Simulation summary

[MACE-MPA-0 (machine-learned potential)] CaGa2Pt2Sr (space group P-3m1): C44 = 26.60 GPa, Poisson's ratio (Voigt–Reuss–Hill average) = 0.331, polycrystalline longitudinal sound velocity = 3.323 km s⁻¹, isotropic aggregate VS = 1.671 km s⁻¹, ΘD (elastic) = 196.1 K
[rev-vdW-DF2] Lu3P6YZr2 (space group Amm2) (remark: doubtful: it includes the strain energy of another functional's geometry): energy of mixing ΔE_mix (reference states: Y2ZrP3 and Lu2ZrP3, both in space group I4/mmm) = 3.382 meV/atom
[WC] PPbTa (space group P4/nmm): V/N = 19.9 Å³/atom
[HISS] Mg3O2S2Zn (space group C2): computed bandgap energy = 4.17 eV
[r2SCAN] NbTi3 (space group I4/mmm): C13 = 126.0 GPa, C33 = 153.1 GPa, C44 = 57.33 GPa, Poisson's ratio (Voigt–Reuss–Hill average) = 0.403
[HSE06] elpasolite Cs2F6GaK, on the lattice of Rb2KGaF6: computed bandgap energy = 8.89 eV
[r2SCAN] NaScSeTe (space group R3m): conduction-band effective mass = 0.65 m0
[PBEsol] Ga2IrSc (space group Cmcm), +1.5% uniaxial strain along [010]: DOS near EF (about ±0.2 eV) = 0.613 states/eV per atom, E_strain = 1.606 meV/atom, uniaxial stress (tension positive) = 1.987 GPa
[PET-MAD-S 1.6 (machine-learned potential)] AlMoN2 (space group P3m1): V/N = 11.1 Å³/atom
[PBEsol] LiLu2O6Ru (space group P2_1/c): max. atomic spin moment ms = 1.617 Bohr magnetons
[LDA] V3W2 (space group Fmmm), on the lattice of Ta2V3: DOS near EF (about ±0.2 eV) = 1.105 states/eV per atom
[HSE06] CSiSn (space group Imm2): V/N = 17.0 Å³/atom
[PBEsol] O6ScY3 (space group R-3), +2% uniaxial strain along [11-20], other dimensions held: lowest q = 0 optical phonon frequency ν_opt (minus sign if imaginary) = 104.0 cm-1, mean electronic dielectric constant ε∞ = 4.189, directionally averaged long-wavelength refractive index = 2.047
[PBEsol] PbRuF6 (space group R-3): lowest q = 0 optical phonon frequency ν_opt (minus sign if imaginary) = 86.36 cm-1
[DSH] AgI6LiPb2 (space group R3), at 6 GPa: computed direct band gap = 3.600 eV
[HSE06] LiRbS (space group P4_2/mmc): V/N = 30.3 Å³/atom; vs observed: LiRbS (P4/nmm): volume = 23.67 Å³/atom (diffraction)